Crystal & Symmetry & System & experiment & Method & Remark & Computed direct gap E$_g$,dir [eV] \\
\hline
trigonal Ge$_2$Sb$_2$Se$_5$ & P$\bar{3}$m1 & 2D form, 1L nanosheet & - & r2SCAN+rVV10 & - & 0.766 \\
orthorhombic GeSi$_5$ & Imm2 & - & - & optB88-vdW & - & 1.151 \\
(100)-oriented BCT-zinc oxide surface & - & 5.6 Å thick & bulk ZnO (P63mc): band gap 3.2 eV (bulk) & WC & - & 1.453 \\
(110)-oriented chalcopyrite magnesium germanium arsenide surface & - & 4.2 Å thick & - & DFT (LDA) & - & 1.138 \\
(010)-oriented orthorhombic In$_2$AlPSb$_2$ surface & Imm2 & 8.8 Å thick & - & DFT-HSE06 & - & 1.070 \\
LiI & P63mc & - & LiI (P63mc): optical gap 6.12 eV (film, exciton spectrum) & PBE+D3(BJ) & - & 4.409 \\
ZnSiPAs & - & (11-20) film, about 8 Å thick (on the ordered crystal's own axes), with Bi for the outermost As & - & DFT-PBE & doubtful: the gap is so narrow that the bands may be crossed or inverted & 0.216 \\
monoclinic SnGe$_2$O$_6$ & C2/c & - & - & DFT-PBEsol & - & 2.341 \\
β-InGaO$_3$ & - & - & band gap 3.3 eV (β-Ga2O3 type, approximate) & HSE06@PBE & - & 3.420 \\
α-GeSe & Pnma & sheet, 1 layer & GeSe (Pnma): smallest direct gap 1.52 eV (nanostructure, 4 layers, diffuse reflectance) & RPBE & - & 1.131 \\
(100)-oriented monoclinic KCu$_3$S$_2$ surface & C2/m & 19.8 Å thick & bulk KCu3S2 (C2/m): band gap 1.46 eV (powder, UV-vis absorption) & LAK & - & 0.778 \\
monoclinic ordered HfSe$_{0.75}$S$_{1.25}$ & Cm & 2D form, 2-layer stack & - & DFT (LDA) & - & 0.622 \\
WSeTe & P-3m1 & sheet, 1 layer & - & rev-vdW-DF2 & - & 1.412 \\
rhombohedral cadmium chloride (CdCl$_2$) & R$\bar{3}$m & 2D form, 3-layer stack & bulk CdCl2 (R-3m): band gap 6.4 eV (single crystal, near-normal-incidence reflectance) & DFT (LDA) & - & 3.339 \\
(100)-oriented orthorhombic ordered In$_{0.5}$Al$_{0.5}$P surface & Pmn2$_1$ & 4.0 Å thick & In0.5Al0.5P (alloy, F-43m): smallest direct gap 2.69 eV (film, 5 K) & GLLB-SC & - & 3.838 \\
rhombohedral bismuth antimonide (BiSb) & R3m & (11$\bar{2}$0) facet, 11.1 Å thick & - & DFT-PBE & doubtful: the gap is so narrow that the bands may be crossed or inverted & 0.248 \\
cassiterite (tin dioxide) & - & (001) facet, 6.4 Å thick & bulk SnO2 (rutile, P42/mnm): band gap 3.5 eV & DFT-PBEsol & - & 0.826 \\
lonsdaleite (carbon) & - & (0001) facet, H-passivated thin film, t = 10.4 Å & bulk C (diamond, Fd-3m): smallest direct gap 7.02 eV (single crystal, 295 K, type IIb, optical) & r2SCAN+D3(BJ) & - & 2.853 \\
Sn3Ge5S3Se5 & Pm & sheet, 2 layers & - & DFT-r2SCAN & - & 0.931 \\
(001)-oriented orthorhombic barium chloride surface & Pnma & 4.7 Å thick & - & rev-vdW-DF2 & - & 5.629 \\
SnGeBi4Te8 & C2/m & sheet, 2 layers & - & DFT-HSE06 & - & 0.932 \\
α-molybdenum(VI) oxide & Pnma & 2D form, 1L nanosheet & MoO3 (orthorhombic alpha-MoO3, Pnma): smallest direct gap 3.2 eV (nanostructure, diffuse reflectance spectroscopy) & optB88-vdW & - & 2.581 \\
(001)-oriented monoclinic GaAlO$_3$ surface & - & 16.7 Å thick & GaAlO3 (alloy, R-3c): band gap 6.45 eV (film, XPS energy-loss onset) & DFT-PBE & - & 1.944 \\
trigonal bismuth bromide (BiBr$_3$) & P$\bar{3}$1m & 2D form, 1L nanosheet & - & HSE03 & - & 3.725 \\
orthorhombic GeAsSe & Pnna & - & - & HSE06@PBE & - & 2.013 \\
rhombohedral ordered Cd$_{0.5}$Zn$_{0.5}$S & R3m & - & - & HSE06@PBE & - & 2.213 \\
(11$\bar{2}$0)-oriented rhombohedral ordered AlAs$_{0.5}$Sb$_{0.5}$ surface & R3m & 8.5 Å thick & - & DFT-PBEsol & - & 1.247 \\
Sb4SSe2Te3 & Cm & sheet, 3 layers & - & DFT-HSE06 & - & 0.457 \\
gallium nitride (GaN) & - & (10$\bar{1}$0) facet, 11.0 Å thick & bulk GaN (wurtzite, P63mc): band gap 3.4 eV (optical) & HSE06@PBE & - & 2.863 \\
monoclinic Mg$_2$CdHgTe$_4$ & Cm & - & - & DFT-PBE & - & 0.888 \\
(010)-oriented monoclinic zirconium dioxide surface & - & 7.8 Å thick & bulk ZrO2 (monoclinic, P21/c): smallest direct gap 5.3 eV (electron energy loss spectroscopy) & HSE06@PBE & - & 3.555 \\
(11$\bar{2}$0)-oriented rhombohedral BaPbS$_2$ surface & R$\bar{3}$m & 8.7 Å thick & - & DFT-PBEsol & - & 2.115 \\